First-principles data

r²SCAN+D3(BJ)-ATM predicts that Mg₂SSe₃Zn₂ [P3m1] has a volume of 23 Å³ per atom.
PET-OMAD-S (machine-learned potential) gives MgCuP (magnesium copper phosphide) [P6₃mc] (remark: doubtful: it relaxed to a cell whose proportions differ from the given one's by over 8%) a volume of 15 Å³ per atom.
PET-OMat-S (machine-learned potential) gives intermetallic Mg₂Pd₃Ga [P3̄m1] a volume of 16 Å³ per atom.
DFT-HSE06 predicts that VTi2W3 [P4/mmm] has a volume of 15 Å³ per atom.
HSE12s+SOC predicts that Ni₂HfGe₂ (nickel hafnium germanide) [I4/mmm] has a volume of 14 Å³ per atom.
vdW-DF2 predicts that intermetallic MgHfCoGa [F4̄3m] has a volume of 17 Å³ per atom.
DFT-PBEsol predicts that intermetallic IrRu₇ [Fm3̄m] has a volume of 13 Å³ per atom.
DFT-r2SCAN predicts that MgCdZn₂O₄ (magnesium cadmium zinc oxide) [I4̄2m] has a volume of 13 Å³ per atom.
In the lab, TaSn2 (Fddd) shows a volume of 22.04 Å³/atom (diffraction). TPSS predicts that intermetallic TaSn₂ [I4/mcm] has a volume of 22 Å³ per atom.
BLYP predicts that Nb₂RuN (niobium ruthenium nitride) [P6̄m2] has a volume of 14 Å³ per atom.
DFT-r2SCAN predicts that PbSSe₃Sn₃ [Amm2] has a volume of 28 Å³ per atom.
DFT-PBEsol predicts that As₂GaIn₄P₃ [R3m] (under uniaxial strain of +1.5% in the [112̄0] direction) has a volume of 26 Å³ per atom.